DFT results

| Compound | Symmetry | System | Method | Computed band gap [eV] | experiment |
|---|---|---|---|---|---|
| Sc₆Ga₂O | Fm3̄m, cubic | - | HSE | 0.00 | - |
| CsLaZnTe₃ | Cmcm, orthorhombic | - | DD-r2SCANH | 2.89 | band gap = 2.12 eV (orthorhombic, approximate) |
| Ra₂Mg₄Se₅S | C2, monoclinic | - | r²SCAN | 2.32 | - |
| NaBiTi₂O₆ | C2/m, monoclinic | - | LDA | 2.73 | Bi0.5Na0.5TiO3 (rhombohedral perovskite, R3c): band gap = 3.3 eV |
| ScAlN2 | Pmn21 | - | HSEsol | 3.72 | - |
| MgZn₃S₄ | P3m1, trigonal | - | HSE | 3.52 | Zn0.75Mg0.25S (alloy, P63mc): band gap = 3.95 eV (film, 300 K, optical transmission) |
| LaCuOSe | P4/nmm, tetragonal | - | HSE | 2.69 | band gap = 2.8 eV (powder, diffuse reflectance absorption edge) |
| GeSnS₂ | Amm2, orthorhombic | - | LDA | 0.00 | - |
| Pb4MgS3Se2 | I4mm | - | GGA-PBEsol | 0.52 | - |
| Mg₂ScZrAu₂Ag₂ | P4̄m2, tetragonal | - | rSCAN | 0.00 | - |
| alpha-quartz SiO₂ | P3₂21, trigonal | +2% biaxial strain in the (0001) plane, other dimensions held | DD-PBE0 | 10.28 | unstrained SiO2 (quartz, P3121): band gap = 9.0 eV (approximate) |
| K₃InBr₄ | I4/mmm, tetragonal | +3.6% biaxial strain in the (001) plane | HSE | 3.33 | - |
| Ga₄As₃Bi | P4̄3m, cubic | - | GAM | 0.00 | - |
| cristobalite-type GeO₂ | P4₁2₁2, tetragonal | +3% biaxial strain in the (110) plane | r2SCAN+D3(BJ)-ATM | 4.20 | unstrained GeO2 (rutile, P42/mnm): band gap = 4.68 eV (10 K, optical absorption) |
| HfZrO₄ | I4₁/a, tetragonal | - | r²SCAN | 4.84 | - |
| Na2TiCrS4 | P2/m | - | PBEsol+DMFT | 0.00 | - |